Simulation summary

SnPbSi4Ge6 (#6), -1.5% biaxial strain in the (010) plane by DFT (PBE) -> calculated band gap E_g 0.00 eV
RbCu4S3 (P4/mmm), +3.6% shear strain between [110] and [001] by DFT-LDA -> calculated band gap E_g 0.00 eV
Cd2SeSO8 (Pm), +2% biaxial strain in the (001) plane, other dimensions held by HSE06@PBE -> calculated band gap E_g 3.85 eV
WS3 (P4/ncc), at 3 GPa by MS2 -> calculated band gap E_g 0.51 eV
defect stannite ZnIn2Se4 (I-42m) by PBEsol+D3 -> calculated band gap E_g 0.83 eV [measured: ZnIn2Se4 (I-42m): band gap 1.82 eV (film, 293 K, optical absorption)]
Ba3Zr2Te7 (#139) by DFT (r2SCAN) -> calculated band gap E_g 0.00 eV
CsAgF2 (#166) by HSE06@PBE -> calculated band gap E_g 3.87 eV
Ca2F3Cl (#160) by HSE06@PBE -> calculated band gap E_g 7.53 eV
SnGeSe2, sheet by HSE06@PBE -> calculated band gap E_g 1.26 eV
CsKPb2I6 (#123) by hybrid DFT (HSE06) -> calculated band gap E_g 1.86 eV
MoReS2Se2 (#6), +1.2% biaxial strain in the (001) plane by DFT (PBE) -> calculated band gap E_g 0.00 eV
Co7Ge2Si2 (P3m1), +2% biaxial strain in the (10-10) plane by optB88-vdW -> calculated band gap E_g 0.00 eV
CdMn3Te4 (#164), +3% uniaxial strain along [11-20] by DFT (r2SCAN) (remark: not the ground state) -> calculated band gap E_g 0.00 eV
GeSi2N4 (#6) by DFT (r2SCAN) -> calculated band gap E_g 4.04 eV
PtNiSi2 (P4mm), +1% uniaxial strain along [100] by DFT (r2SCAN) -> calculated band gap E_g 0.00 eV
beta-Si3N4 (P63/m), +0.75% biaxial strain in the (11-20) plane by DFT (PBEsol) -> calculated band gap E_g 4.03 eV [measured: unstrained Si3N4 (amorphous): band gap 5.0 eV (approximate value)]
Cd3HgS2Se2 (#25), +1.5% biaxial strain in the (100) plane by PBE+D3(BJ) -> calculated band gap E_g 0.25 eV
FePtNi6 (#123), +3.38% shear strain between [100] and [001] by DFT (PBE) -> calculated band gap E_g 0.00 eV
MnFe2Pd4Co5 (#25) by DFT (PBEsol) -> calculated band gap E_g 0.00 eV
Cu4TiS4 (I-42m), at 10 GPa by HSE03 -> calculated band gap E_g 2.21 eV
BaCaZr2O6 (Cmmm) by HSEsol -> calculated band gap E_g 4.60 eV
TiSiC2 (#156), -0.5% biaxial strain in the (11-20) plane by DFT (PBEsol) -> calculated band gap E_g 0.41 eV
TaMo5N6 (#12), +2% biaxial strain in the (001) plane by DFT-LDA -> calculated band gap E_g 0.00 eV
InAlSn2O6 (#146), -1% biaxial strain in the (0001) plane by DFT-LDA -> calculated band gap E_g 1.11 eV
ZrTiO4 (#119) by GW (G₀W₀@PBE) -> calculated band gap E_g 3.75 eV [measured: ZrTiO4 (alloy, Pbcn): band gap 3.65 eV (diffuse reflectance at room temperature)]
SrAg4PbO4 (#5), +3% biaxial strain in the (010) plane, other dimensions held by DFT-LDA -> calculated band gap E_g 1.84 eV
tetragonal PbTiO3 (#99), -0.8% uniaxial strain along [001] by GW (G₀W₀@PBE) -> calculated band gap E_g 3.38 eV
MgZnO2 (#156), +2% biaxial strain in the (0001) plane by HSE06@PBE -> calculated band gap E_g 3.42 eV [measured: Mg0.5Zn0.5O (alloy): band gap 4.5 eV (film)]
NiCu (R-3m), on the lattice of TiCu by WC -> calculated band gap E_g 0.00 eV
TlBiSe2 (#166), +1.2% biaxial strain in the (0001) plane by DFT (PBEsol) -> calculated band gap E_g 0.00 eV
Ge3N4 (#220), -0.75% biaxial strain in the (111) plane by PBE0@PBE -> calculated band gap E_g 4.18 eV
alpha-BeCl2 (Ibam), +2.4% biaxial strain in the (001) plane by DFT-LDA -> calculated band gap E_g 6.11 eV